Computed values

Crystal, Symmetry, System, expt., Functional, Remark, Result
Ag, "I4/mmm, no. 139", -, Ag (Fm-3m): volume = 16.87 Å³/atom (diffraction), DFT-PBE, -, volume 17.8 Å³ per atom
Al₃As₂PO₁₂, "C2, no. 5", -, -, DFT-r2SCAN, -, calculated bandgap 4.74 eV
ordered Sc₀.₅In₀.₅N(110) slab, "P4/mmm, no. 123", film thickness 9.1 Å, -, DFT-r2SCAN, doubtful: it includes the strain energy of another functional's geometry, surface formation energy 1.08 J/m^2
Pt₆Ta₂Si, "P-6, no. 174", -, -, DFT-PBE, doubtful: it includes the strain energy of another functional's geometry, E_form -0.47 eV per atom
ZnCd2Sn3O6, Cm, -, -, DFT-PBEsol, -, average distance from Cd to its 4 nearest neighbors 2.282 Å; average distance from Zn to its 4 nearest neighbors 2.092 Å
SbVC₂, "R3m, no. 160", "freestanding sheet, 3 layers thick", -, PBE+D3(BJ), -, average nearest-neighbor distance ⟨dNN⟩ 1.999 Å; thickness d from the bottommost to the topmost atom 17.24 Å; mean interlayer spacing ⟨d⟩ 6.911 Å
Bi₂O₂Te, "I4/mmm, no. 139", -, -, DFT-r2SCAN, doubtful: the gap is so narrow that the bands may be crossed or inverted, calculated lowest direct band-gap energy E_dir 1.409 eV
VMoSTe3, P3m1, "I substituting for Te (site 2 of 3), 1 in 12", -, DFT-r2SCAN, doubtful: it includes the strain energy of another functional's geometry, energy of substitution 0.03 eV
Fe₃CoPdNi(010) slab, "Amm2, no. 38", film thickness 3.7 Å, -, DFT-PBEsol, -, work function 4.70 eV
CrB-type ZrNi(001) slab, -, film thickness 4.1 Å, -, PW91, -, surface formation energy 2.03 J/m^2
graphite (C), "P6₃/mmc, no. 194", "freestanding sheet, 1 monolayer", "C (graphene, P63/mmc): work function = 4.34 eV (monolayer, film)", r2SCAN+rVV10, -, work function 4.26 eV
GaAlP2, P3m1, "(11-20) surface, 5.8 Å film", -, DFT-r2SCAN, doubtful: it includes the strain energy of another functional's geometry, surface formation energy 0.93 J/m^2